Computed values

* Sr3HfTi2O9 (P4/mmm), -2.4% [001] uniaxial strain: r2SCAN+rVV10 (remark: doubtful) hole mass (harmonic mean over directions) 1.239 m_e
* Sn2Ge3SiN8 (Pm), (001) plane strained biaxially by -1%: PET-MAD-S 1.6 (machine-learned potential) volume 13.1 Å³/atom
* rock-salt AgBr (Fm-3m), started as rocksalt: vdW-DF-C09 calculated band gap 0.78 eV; vs experimental value: band gap 2.69 eV (4.2 K, optical absorption)
* HCoO2 (Cmcm): PET-OMat-S (machine-learned potential) volume 7.7 Å³/atom; vs experimental value: HCoO2 (P63/mmc): volume 7.77 Å³/atom (diffraction)
* Sn2TiTaO6 (Pmm2), -1% biaxial strain in the (001) plane: SevenNet-l3i5 (machine-learned potential) volume 13.2 Å³/atom
* SiO2 (P1), (001) plane strained biaxially by -2%: PBEsol volume 16.9 Å³/atom; vs experimental value: unstrained SiO2 (P1): volume 14.74 Å³/atom (diffraction)
* TiNiSi4 (R-3m): PET-OMat-S (machine-learned potential) volume 14.8 Å³/atom
* Sn7C (P-43m): PET-OMat-S (machine-learned potential) volume 30.9 Å³/atom
* Cr2SbBr2I (Pmm2): rev-vdW-DF2 energy of formation -0.39 eV/atom
* Hf2ZrCN2 (I4/mmm): PBE volume 12.2 Å³/atom
* Ir4Pd4GeSi7 (Pm), [010], [001] shear strain component = +3%: r²SCAN mean distance to the nearest neighbour 2.408 Å, shortest distance from Pd to its first shell of neighbours 2.410 Å, longest distance from Pd to its first shell of neighbours 3.038 Å
* vacancy-ordered double perovskite Cs2PtCl6, +0.5% [111] uniaxial strain: SCAN mean electron mass 0.87 m_e